First-principles data

Task: estimate the HSE06+D3 result for Sn$_3$PbCs$_8$Te$_{12}$ [P1].
Answer: E$_{form}$ -0.78 eV/atom

Task: estimate the r²SCAN result for AlMg$_2$SbO$_6$ [R$\bar{3}$].
Answer: E$_{form}$ -2.54 eV/atom

Task: estimate the r2SCAN+rVV10 result for LiCa2IBr2ClF [P1, triclinic].
Answer: E$_{form}$ -2.49 eV/atom

Task: estimate the HSE06 result for inverse spinel Mg2SnO4 [Imma].
Answer: E$_{form}$ -2.33 eV/atom

Task: estimate the r2SCAN+U result for Cu$_2$Ce$_7$O$_{16}$ [Fddd].
Answer: E$_{form}$ -3.28 eV/atom

Task: estimate the r2SCAN+rVV10 result for Pb6YTe7 [R-3].
Answer: E$_{form}$ -0.63 eV/atom

Task: estimate the r²SCAN result for gamma-trisilicon tetranitride.
Answer: E$_{form}$ -1.12 eV/atom
As measured, it has a formation enthalpy of -776 kJ/mol (powder, oxide melt drop solution calorimetry).

Task: estimate the r2SCAN+rVV10 result for CuCa$_4$NaRb$_2$I$_{12}$ [C2/m].
Answer: E$_{form}$ -1.59 eV/atom

Q: What does optB86b-vdW give for HfNH [Pnma]?
A: The E$_{form}$ is -1.23 eV/atom.

Q: What does r²SCAN give for TcMo$_{16}$Zn$_7$O$_{56}$ [P1]?
A: The E$_{form}$ is -1.94 eV/atom.

Task: estimate the r2SCAN+rVV10 result for KB4N4 [P-6m2].
Answer: E$_{form}$ -1.20 eV/atom

Q: What does r2SCAN+D4 give for Nb$_2$S [Fmm2]?
A: The E$_{form}$ is -0.81 eV/atom.